DFT results

## SrGaSnH (P3m1), +1.6% biaxial strain in the (0001) plane, other dimensions held
MACE-MPA-0 (machine-learned potential) results
remark: without LO-TO splitting
ω_max(Γ): 1120 cm⁻¹

## rocksalt TiC, 3 GPa
PBEsol results
cell length a: 4.277 angstrom
volumetric mass density: 5.083 g/cm³
average nearest-neighbor distance ⟨d_NN⟩: 2.139 angstrom
shortest C–X distance (X in the first shell): 2.139 angstrom
longest C–neighbour distance in the first coordination sphere: 2.139 angstrom
relative change in volume ΔV/V_0: -1.088 %
measured: TiC (Fm-3m) at ambient pressure: a = 4.324 Å (X-ray diffraction), density = 4.9 g/cm³ (whisker)

## cubic BaF2 (Fm-3m), +1.5% uniaxial strain along [110]
PBE results
remark: doubtful
direction-averaged hole mass m_h (harmonic mean): 4.211 m0

## KLuS2 (R-3m)
PBE results
computed E_g^dir: 3.087 eV

## BN (F-43m), 6 GPa
HSE06 results
computed energy gap: 6.0 eV
measured: BN (zincblende, F-43m) at ambient pressure: band gap = 6.4 eV (300 K)

## NaS4I (I4_1/amd)
MACE-MPA-0 (machine-learned potential) results
lowest zone-center optical phonon frequency (negative if imaginary): -146.8 cm⁻¹

## KI (Fm-3m)
PBE results
Poisson's ratio (Voigt–Reuss–Hill average): 0.274
longitudinal wave speed c_L in a polycrystal: 2.474 km s⁻¹
transverse acoustic velocity v_T in polycrystalline form: 1.380 km s⁻¹
Debye temperature Θ_D from the average sound velocity: 127.3 K
measured: Poisson's ratio = 0.3, longitudinal speed of sound = 2.62 km/s (at 298 K), transverse speed of sound = 1.382 km/s (rock salt, single crystal, 295 K, Hill average of single-crystal constants, ultrasonic pulse), Debye temperature = 131 K (calorimetric, limit T to 0 K)

## MgCaGe2O6 (R-3)
PBEsol results
volumetric mass density: 4.132 g/cm³
average nearest-neighbor distance ⟨d_NN⟩: 1.941 angstrom
cell length a: 5.030 angstrom
c lattice constant: 16.81 angstrom
⟨d⟩ from the Ge site to its 3 NNs: 1.871 angstrom

## Cu2O (Pn-3m)
rigid-ion Morse (force field) results
cell volume per atom: 13 Å³/atom
measured: volume = 12.96 Å³/atom (diffraction)

## MoTiC (R3m)
r2SCAN results
heat of formation: -0.5 eV per atom

## Zr2HfCN2 (P-3m1)
PBEsol results
cell volume per atom: 12 Å³/atom

## Pb3Se2Te (P-3m1)
HSE06 results
computed E_g^dir: 0.839 eV

## WMo2 (P-3m1)
PBEsol results
DOS within ~0.2 eV of E_F: 0.554 states/eV per atom
mean Fermi speed: 7.622 10⁵ m/s
intraband plasma frequency ω_p (isotropic average): 8.163 eV
bare in-plane plasma frequency ω_p,ab: 8.082 eV
intraband plasma frequency ω_p (E ∥ c): 8.322 eV
direction-averaged resistivity scaling figure of merit (ρ_0λ): 6.764 10⁻¹⁶ Ω m²

## CdSr (Pm-3m)
PBEsol results
ρ(300 K): 20 μΩ·cm

## half-Heusler HfNiSn (F-43m), at 12 GPa
PBEsol results
remark: without LO-TO splitting
ω_max(Γ): 261 cm⁻¹

## antifluorite Li2Se
AM05 results
cell volume per atom: 18 Å³/atom
measured: volume = 18.05 Å³/atom (diffraction)

## NbN (P6_3mc)
PBEsol results
remark: without LO-TO splitting
ω_max(Γ): 643 cm⁻¹

## ordered Ta0.5Nb0.5P (P4/mmm)
vdW-DF-cx results
heat of formation: -0.6 eV per atom

## MAX-phase AlTi2N, -1.2% equibiaxial strain in (0001)
PBEsol results
ρ(300 K): 17 μΩ·cm
measured: unstrained AlTi2N (P63/mmc): resistivity = 25 μΩ cm (ceramic)

## WTa2N3 (P-6m2)
r2SCAN+rVV10 results
remark: doubtful: it includes the strain energy of another functional's geometry
heat of formation: -1.0 eV per atom

## Ta2Nb (P-3m1), constrained to the NbMo2 lattice
PBEsol results
average nearest-neighbor distance ⟨d_NN⟩: 2.723 angstrom
⟨d⟩ from the Ta site to its 8 NNs: 2.754 angstrom

## rutile GeO2, 12 GPa
PBEsol results
computed energy gap: 2.2 eV
measured: GeO2 (rutile, P42/mnm) at ambient pressure: band gap = 4.6 eV (single crystal, spectroscopic ellipsometry)

## RuNb2C (P6_3/mmc)
MACE-MPA-0 (machine-learned potential) results
compression modulus: 222 GPa

## AlCaSiH (P3m1), constrained to the SrAlSiH lattice
HSE06@PBE results
computed E_g^dir: 1.654 eV